DFT results

HSE06 predicts that a (110) surface slab of TaPd2Zn (about 8 Å thick) has a theoretical band gap E_g of 0.00 eV.
HSE06 predicts that the (0001) surface plane of Ag8Cu [R-3, rhombohedral] (6.9 Å film) has a theoretical band gap E_g of 0.00 eV.
HISS gives the (110) surface of Heusler ScCu2Ga [Fm-3m] (8.6 Å film) a theoretical band gap E_g of 0.00 eV.
HISS gives the (100) surface of Co3Pt2Ni4 [C2/m] (11.4 Å film) a theoretical band gap E_g of 0.00 eV.
HSE06+D3(BJ) gives a 2D slab of PuI3 [Cmcm, orthorhombic] (2 layers) (remark: doubtful) a theoretical band gap E_g of 2.02 eV.
HSE06 gives the (10-11) surface plane of RhPt4 [R-3m, rhombohedral] (4.8 Å film) a theoretical band gap E_g of 0.00 eV.
r2SCAN+SOC predicts that the (100) surface plane of Au3Ag [I4/mmm, tetragonal] (6.1 Å film) has a theoretical band gap E_g of 0.00 eV.
HSE06 gives the (010) surface of Cs2TlAs [P21/m] (7.5 Å film) a theoretical band gap E_g of 0.93 eV.
HSE06 gives Fr2KI3 [P-3m1, trigonal] a theoretical band gap E_g of 4.43 eV.
Experimentally, bulk PbS0.5Se0.5 (alloy, Fm-3m) has a band gap of 0.33 eV (300 K). r²SCAN predicts that the (001) surface plane of ordered PbS0.5Se0.5 [I41/amd, tetragonal] (9.0 Å film) has a theoretical band gap E_g of 0.99 eV.
v2-sregTM predicts that the (10-10) surface plane of Ti6ZnTe2 [P-62m, hexagonal] (18.3 Å film) has a theoretical band gap E_g of 0.00 eV.
HISS predicts that VMo [Pmmn, orthorhombic] has a theoretical band gap E_g of 0.00 eV.